First-principles data

With PET-OMAD-S (machine-learned potential), we obtain for the (100) surface of NbCrN (P4/nmm) (4.5 Å film) a surface energy per unit area of 3.02 J m⁻².

With GGA-PBEsol, we obtain for the molybdenum oxide MoO2 (Fd-3m) a heat of formation of -1.66 eV per atom. Measurements on MoO2 (P21/c) find a formation enthalpy of -140 kcal/mol, or -2.02 eV/atom.

Calculations on thenardite (Na2SO4) (Fddd) with GGA-PBEsol yield a cell parameter a of 5.871 angstrom, a b lattice parameter of 9.789 angstrom, a c-axis length of 12.31 angstrom, a ρ_calc of 2.666 g/cm3, an average distance from each atom to its closest neighbor of 1.730 angstrom and a shortest nearest-neighbor distance of 1.490 angstrom. When it is measured, a = 5.868, b = 9.829, c = 12.302 Å (diffraction, on the paper's own axes) and the density is 2.663 g/cm³ (thenardite, 298 K, X-ray diffraction).

With GGA-PBEsol, we obtain for a neutral As vacancy (site 1 of 6) in GaAl5As6 (P3m1) (36-atom cell) an average displacement of first-nearest-neighbor atoms away from the defect site of -0.323 angstrom and a largest host-atom relaxation distance of 0.500 angstrom.

With LDA, we obtain for the hafnium titanium oxide Hf3TiO8 (P-43m) a volume per atom of 10.3 Å³/atom.

Calculations on the (010) facet of platinum palladium germanide PtPdGe2 (Pmn2_1) (film 17.2 angstroms in thickness) with GGA-PBE (remark: doubtful: it includes the strain energy of another functional's geometry) yield a surface energy per unit area of 1.22 J m⁻².

With vdW-DF, we obtain for Bi substituting for Se in HfSeTe (P3m1) (1 in 9) a density of electronic states g(E) within roughly 0.4 eV on either side of the Fermi level of 0.269 states/eV per atom.

With LDA, we obtain for a free-standing 2D crystal of ZrSeTe (P3m1) (2-layer) a density of electronic states g(E) within roughly 0.2 eV on either side of the Fermi level of 0.272 states/eV per atom.

With GGA-PBEsol, we obtain for the (11-20) surface of W2MoN3 (P-6m2) (4.3 Å film) a computed electronic band gap of 0.00 eV.

With GGA-PBEsol, we obtain for a neutral Br vacancy defect in a sheet of Ca2CuO2Br2 (28-atom cell, μi = μi(pure element)) (remark: doubtful) an E_f of 2.41 eV.

With LAK, we obtain for the bismuth iron aluminum oxide Bi2FeAlO6 (R3) a maximum spin magnetic moment on a single atom of 4.131 μB.

Calculations on the (100) facet of Nb-Mo compound Nb2Mo3 (C2/m) (film 19.4 angstroms in thickness) with LDA yield a density of electronic states g(E) within roughly 0.2 eV on either side of the Fermi level of 0.648 states/eV per atom.

Calculations on the (101) facet of L10-ordered MnGa (film 8.7 angstroms in thickness) with SevenNet-0 (machine-learned potential) yield a surface energy per unit area of 1.24 J m⁻².

Calculations on the (100) facet of titanium tungsten oxide TiWO5 (Pmn2_1) (film 3.8 angstroms in thickness) with GGA-PBE yield a computed minimum vertical band gap of 2.698 eV.

With GGA-PBE, we obtain for Ir a cell parameter a of 3.873 angstrom, a ρ_calc of 21.97 g/cm3, an average distance from each atom to its closest neighbor of 2.739 angstrom and a shortest nearest-neighbor distance of 2.739 angstrom. In experiments on it, a = 3.839 Å (fcc, synthetic) and the density is 22.4 g/cm³ (fcc, 293 K).

With LDA, we obtain for a free-standing 2D crystal of titanium tin molybdenum selenide Ti2Sn2MoSe10 (C2) (1-layer) (remark: doubtful: it includes the strain energy of another functional's geometry) a heat of formation of -0.55 eV per atom.

With vdW-DF2, we obtain for Ba2CaPbNb4O12 (I4/mmm) (remark: doubtful: it includes the strain energy of another functional's geometry) a heat of formation of -2.93 eV per atom.

Calculations on the barium strontium zirconium oxide BaSrZr2O6 (P4/mmm) with r²SCAN yield a volume per atom of 14.6 Å³/atom.

Calculations on the copper manganese arsenide CuMnAs (P4/nmm) with GGA-PBEsol (remark: not the ground state) yield a cell parameter a of 3.576 angstrom, a c-axis length of 6.355 angstrom, a ρ_calc of 7.905 g/cm3, an average distance from each atom to its closest neighbor of 2.435 angstrom and a shortest nearest-neighbor distance of 2.395 angstrom. Experimentally, CuMnAs (P4/nmm) has a = 3.82, c = 6.318 Å (film, X-ray diffraction).

With GGA-PBEsol, we obtain for the neutral H interstitial in θ-TaN (periodic cell with 36 atoms) a density of electronic states g(E) within roughly 0.4 eV on either side of the Fermi level of 0.080 states/eV per atom.

With r²SCAN, we obtain for the indium gallium aluminum phosphide In2Ga2AlP5 (R3m) a volume per atom of 22.4 Å³/atom.

Calculations on a free-standing 2D crystal of SnGeBi4Te8 (C2/m) (1-layer) with LDA yield a cleaving energy of 0.34 J m⁻².

With GGA-PBEsol, we obtain for Se-site Bi (site 1 of 2) in Cd3S2Se (Cm) (16.7% Bi-doped) a cell parameter a of 15.65 angstrom, a b lattice parameter of 4.114 angstrom, a c-axis length of 10.12 angstrom, a ⟨dNN⟩ (dopant site, 4-fold coordination) of 2.800 angstrom and a change in cell volume per atom of 1.220 %.

With GGA-PBE, we obtain for C substituting for N (site 3 of 8) in YAl3N4 (Cm) (12.5% C) a computed largest gap near EF of 1.854 eV and a computed gap between the highest occupied and lowest unoccupied levels of 0.000 eV.

Calculations on Bi substituting for Sb in pyrargyrite Ag3SbS3 (R3c) (1 in 4) with PBE0@PBE yield a computed largest gap near EF of 1.891 eV and a computed gap between the highest occupied and lowest unoccupied levels of 1.891 eV. Measurements on undoped Ag3SbS3 (R3c) find a band gap of 1.77 eV (single crystal, thermal gap from intrinsic conductivity, conductivity vs temperature).

Calculations on a free-standing 2D crystal of WReMoS3Se3 with GGA-PBEsol (remark: doubtful) yield an electron work function of 4.22 eV.

With GGA-PBEsol, we obtain for a slab model of the (111) surface of Fe (t ≈ 12 Å, outermost Fe atoms replaced with Mo) (remark: doubtful) a density of electronic states g(E) within roughly 0.2 eV on either side of the Fermi level of 0.834 states/eV per atom, a spin polarization near the Fermi level of 14.68 % and a maximum spin magnetic moment on a single atom of 2.353 μB.

With GGA-PBEsol, we obtain for Sb3AlGa2P2As4 (Cm) a heat of formation of -0.08 eV per atom.

With GGA-PBE, we obtain for the (110) facet of CoNiGeSi (Pmm2) (film 4.5 angstroms in thickness) an average distance from each atom to its closest neighbor of 2.323 angstrom, a slab thickness between the outermost nuclei of 2.394 angstrom and a shortest nearest-neighbor distance of 2.237 angstrom.

Calculations on Ga3Al2As2Sb3 (Cm) with MACE-MPA-0 (machine-learned potential) yield a heat of formation of -0.24 eV per atom.

With PBE+D3(BJ), we obtain for a sheet of Pt3Se4Te2 (P3m1) (2 layers) (remark: doubtful) an electron work function of 4.80 eV.

Calculations on the yttrium telluride YTe3 (Cmcm) with PBE+D3(BJ) yield a volume per atom of 28.8 Å³/atom.